DFT results

When Cu2SSe3SiZn (Cm) is calculated with r2SCAN+D3(BJ), the average volume per atom is 19.9 A^3/atom.

When NiV2 (Fmmm) (+2% (010) biaxial strain) is calculated with DFT-r2SCAN, the average DOS within approximately ±0.2 eV of the Fermi level is 1.005 states/eV per atom, the average band velocity magnitude at EF is 3.373 10⁵ m/s, the strain-induced change in total energy is 7.623 meV per atom and the average in-plane normal stress (+ tensile, − compressive) is 4.677 GPa.

When F6He2MgTi (Fm-3m) is calculated with r2SCAN0, the calculated minimum direct band gap is 8.012 eV.

We ran DFT-r2SCAN on BaN2Zr (P4/nmm) (P = 4 GPa) and found that its average volume per atom is 17.6 A^3/atom.

We ran DFT-PBEsol on O2Sc2Sn (I4/mmm) and found that its average DOS within approximately ±0.4 eV of the Fermi level is 0.163 states/eV per atom.

We ran DFT-r2SCAN on monoclinic zirconium oxide (P2_1/c) (P = 10 GPa) and found that its average volume per atom is 11.1 A^3/atom. In experiments on ZrO2 (P21/c) at ambient pressure, the volume is 11.88 Å³/atom (diffraction).

When Cu2Ni3 (R-3m) (P = 8 GPa) is calculated with MACE-MPA-0 (machine-learned potential), the average volume per atom is 10.8 A^3/atom.

When AgCl6MnSc (P312) is calculated with r2SCAN+rVV10, the net magnetization is 0.56 μB per atom.

We ran DFT-HSE06 on Ge4C (R3m) (+1% biaxial strain in the (0001) plane) and found that its average DOS within approximately ±0.2 eV of the Fermi level is 0.063 states/eV per atom, its strain-induced change in total energy is 2.320 meV per atom and its average in-plane normal stress (+ tensile, − compressive) is 1.980 GPa.

When BaFe2O6 (P-31m) is calculated with DFT-PBEsol (remark: not the ground state), the calculated band-gap energy is 0.00 eV.

When InPdPtSc (F-43m) is calculated with DFT-HSE06, the minimum optical phonon frequency ω_min at the Γ point (imaginary modes negative) is 79.10 cm-1.

We ran DFT-PBEsol on Ga2Rh2Sn (P-3m1) and found that its average DOS within approximately ±0.2 eV of the Fermi level is 0.537 states/eV per atom, its GH is 38.28 GPa, its polycrystalline Young's modulus (Hill) is 105.2 GPa, its elastic stiffness constant C11 is 197.4 GPa, its elastic stiffness constant C12 is 90.82 GPa and its elastic stiffness constant C13 is 105.8 GPa.